| compound | space group | theory | result | experimental value |
|---|---|---|---|---|
| Pt5Al2Si | Pbam | DFT (r2SCAN) | volume 14.5 A^3/atom | - |
| Sr2SnO4 | P42/ncm | hybrid DFT (HSE06) | computed band gap 4.57 eV | Sr2SnO4 (Cmce): optical gap 4.6 eV (roughly, at an unstated temperature, by optical absorption) |